Compound	Space group	System	Theory	Remark	Result	observed
Pb2Si3Ge5	R3m	-	PET-OMat-S (machine-learned potential)	-	B0 49 GPa	-
rhombohedral moly disulfide	-	uniaxial [11-20] strain of +3%, laterally clamped	HSE06+D3(BJ)	-	theoretical bandgap energy 1.22 eV	-
lithium metaborate	C2/c	-	HSE06+D3	-	theoretical minimum direct band gap 7.809 eV	LiBO2 (P21/c): optical gap 7.56 eV (vacuum-UV transmission cutoff)
SnSiO4	Cmmm	under uniaxial strain of -1% in the [001] direction	HSE06+BSE	-	n at 589 nm including e–h interaction 1.943	-
AgCo2BO4	I-42m	-	PET-OMat-S (machine-learned potential)	not the ground state; without LO-TO splitting	highest Γ-point phonon frequency 832 cm-1	-
BaPt4Cd	F-43m	-	HSE	-	average volume per atom 19.5 Å³/atom	-
Ca2PtInN	P4/mmm	-	mBEEF	-	electronic DOS in a window of about ±0.2 eV centered on the Fermi energy 0.574 states/eV per atom	-
HgZn2CdSSe3	Cm	-	HSE	-	softest optical mode frequency at q = 0 (negative if unstable) 30.29 cm-1	-
Mg3Ti4Al	P4/mmm	-	HSE	-	electronic DOS in a window of about ±0.2 eV centered on the Fermi energy 0.468 states/eV per atom	-
NbRu2Al	Fm-3m	+1.6% uniaxial strain along [001]	SevenNet-0 (machine-learned potential)	-	softest optical mode frequency at q = 0 (negative if unstable) 24.95 cm-1	-
molybdic anhydride	P4/ncc	-	HSE	-	theoretical bandgap energy 1.37 eV	MoO3 (orthorhombic layer structure, Pbnm, Pnma): band gap 3.05 eV (298 K)
MgCd2ZnTe4	R3m	-	GGA-PBEsol	-	softest optical mode frequency at q = 0 (negative if unstable) 24.30 cm-1	-
NbP	R3m	-	AM05	-	electronic DOS in a window of about ±0.2 eV centered on the Fermi energy 0.634 states/eV per atom; average vF 3.771 10⁵ m/s	-
H5NI2	Imm2	-	r²SCAN+D3(BJ)	without LO-TO splitting	highest Γ-point phonon frequency 3262 cm-1	-
CsRbK2OI2	I4mm	-	GGA-PBEsol	-	elastic stiffness constant C33 22.72 GPa; elastic stiffness constant C44 1.97 GPa; Poisson's ratio (Voigt–Reuss–Hill average) 0.315	-
LuGa4AlP6	P3m1	-	r²SCAN+SOC	-	enthalpy of formation -0.63 eV atom⁻¹	-